Compound & Space group & Case & Theory & Remark & Result & measured \\
\hline
C$_{5}$H$_{5}$NO$_{3}$ & Pnma & at 4 gigapascals & SevenNet-0+D3(BJ) (machine-learned potential) & - & V/N 8.2 Å³ per atom & C5H5NO3 (Pnma) at ambient pressure: volume 10.29 Å³/atom (293 K, diffraction) \\
CuC4P3 & Ima2 & - & rev-vdW-DF2 & - & ΔE$_{f}$ 0.89 eV atom⁻¹ & - \\
Ge$_{2}$SeTe & Pmn2$_{1}$ & +2.4% biaxial strain in (010), no Poisson relaxation & evGW0@r2SCAN & - & calculated minimum direct band gap 1.177 eV & - \\
Pb$_{5}$S$_{2}$SeTe$_{2}$ & I4mm & +2% (110) biaxial strain & DFT (PBEsol) & - & strain energy E$_{s}$ 6.616 meV atom⁻¹; average in-plane stress (tensile positive) 1.721 GPa & - \\
Sn$_{3}$As$_{4}$ & P$\bar{4}$3m & at 1 gigapascals & DFT (PBEsol) & - & electron effective mass 0.25 m₀ & - \\
Pd$_{2}$Mn & Pnma & - & TM & - & mean density of states in a window of roughly ±0.4 eV centred on E$_{F}$ 0.506 states/eV per atom; highest spin moment of any atom 3.864 μB & ordered moment 4 μB (orthorhombic, powder, for Mn, sample with 32 at% Mn, neutron diffraction) \\
Ge$_{4}$STe$_{3}$ & R3m & +0.5% (0001) biaxial strain & HSE06 hybrid DFT & - & calculated band-gap energy 0.41 eV & - \\
CoB$_{2}$O$_{4}$ & C2/c & spiral order, spins rotating in 90° steps & DFT (PBEsol) & - & magnetization M 0.00 μ_B/atom & - \\
Ru$_{2}$NbV$_{3}$ & P4/mmm & - & SCAN+rVV10 & - & mean density of states in a window of roughly ±0.2 eV centred on E$_{F}$ 0.977 states/eV per atom & - \\
Mn2Ni2PdCu & I4/mmm & I4/mmm order with 67% unlike pairs & v2-sregTM & - & mean density of states in a window of roughly ±0.4 eV centred on E$_{F}$ 0.488 states/eV per atom; spin polarization near the Fermi level -22.17 %; highest spin moment of any atom 3.670 μB & - \\
Ag$_{3}$Co$_{6}$Ru & P3m1 & - & MACE-MPA-0 (machine-learned potential) & - & V/N 13.5 Å³ per atom & - \\
MnSe & P$\bar{3}$m1 & +2% (0001) biaxial strain & HSE06 hybrid DFT & - & magnetization M 0.00 μ_B/atom & - \\
cubic perovskite BiBaO$_{3}$ & - & - & LAK & - & V/N 17.2 Å³ per atom & BiBaO3 (C2/m): volume 16.35 Å³/atom (diffraction) \\
LiO$_{2}$I & P4$_{2}$/ncm & - & PBEsol+D3 & without LO-TO splitting & top zone-centre optical mode 604 cm^-1 & - \\
tetragonal Mo$_{5}$Si$_{3}$ & - & at 4 gigapascals & r2SCAN meta-GGA & - & mean density of states in a window of roughly ±0.4 eV centred on E$_{F}$ 0.596 states/eV per atom & - \\
SnTe & I4/mmm & fixed PbTe cell & r2SCAN+rVV10 & - & average nearest-neighbor distance ⟨d$_{NN}$⟩ 2.891 Å; average distance from the Sn site to its 6 nearest neighbors 3.314 Å & - \\
Ag$_{6}$Ni & I4/mmm & - & EAM (force field) & without LO-TO splitting & top zone-centre optical mode 204 cm^-1 & - \\
GaNi$_{2}$Co$_{2}$Sb & P$\bar{6}$m2 & - & MACE-MPA-0 (machine-learned potential) & - & lowest zone-center optical phonon frequency (negative if imaginary) -59.70 cm^-1 & - \\
NbP$_{2}$ & C2/m & +3% biaxial strain in (001), no Poisson relaxation & optB88-vdW & - & strain energy E$_{s}$ 30.13 meV atom⁻¹; average in-plane stress (tensile positive) 9.062 GPa & - \\
Zn$_{4}$CoRu$_{3}$La$_{2}$ & P$\bar{4}$m2 & - & PET-OMat-S (machine-learned potential) & - & lowest zone-center optical phonon frequency (negative if imaginary) -77.66 cm^-1 & - \\
GaIn$_{3}$Ag$_{4}$Ba$_{2}$ & P$\bar{4}$m2 & - & MACE-MPA-0 (machine-learned potential) & - & V/N 27.2 Å³ per atom & - \\
Ga$_{5}$Co$_{4}$Rh & P4/mmm & -1% [001] uniaxial strain & r2SCAN meta-GGA & - & magnetization M 0.17 μ_B/atom & - \\
Sr3As2 & Immm & - & HSE06 hybrid DFT & doubtful: it includes the strain energy of another functional's geometry & total-energy difference E − E_P$\bar{3}$m1 65.92 meV atom⁻¹ & - \\
PdSc$_{2}$Si$_{2}$ & C2/m & ε = +2.4% along [001], all other strain components zero & HSE06 hybrid DFT & - & calculated band-gap energy 0.00 eV & - \\
C$_{3}$H$_{3}$ClN$_{2}$O$_{3}$ & P2$_{1}$/m & - & r2SCAN+D3(BJ) & - & V/N 11.2 Å³ per atom & - \\
C$_{22}$H$_{12}$S$_{4}$ & P$\bar{1}$ & at 2 gigapascals & DFT-LDA & doubtful & harmonic mean of the directional hole effective masses 3.862 m₀ & - \\
Ba3SrFe2Se9 & P3m1 & at 1.5 GPa & r2SCAN meta-GGA & not the ground state & (V − V$_{0}$)/V$_{0}$ -3.662 % & - \\
IrGe & P6$_{3}$/mmc & - & RPA@r2SCAN & - & total-energy difference E − E_Pnma 69.24 meV atom⁻¹ & - \\
TaHfScO$_{6}$ & P$\bar{3}$1c & -2.25% biaxial strain in (0001), no Poisson relaxation & ωB97X & - & calculated minimum direct band gap 10.76 eV & - \\
MoWTa$_{2}$Se$_{8}$ & P$\bar{6}$m2 & - & vdW-DF3-opt1 & - & mean density of states in a window of roughly ±0.4 eV centred on E$_{F}$ 0.375 states/eV per atom & - \\
Pt$_{4}$Rh$_{3}$Mo & I4/mmm & - & DFT (PBEsol) & - & V/N 14.4 Å³ per atom & - \\
Pd$_{5}$PtAs & P4/mmm & +0.75% (001) biaxial strain & r2SCAN meta-GGA & - & mean density of states in a window of roughly ±0.2 eV centred on E$_{F}$ 0.618 states/eV per atom; strain energy E$_{s}$ 1.110 meV atom⁻¹; average in-plane stress (tensile positive) 1.543 GPa & - \\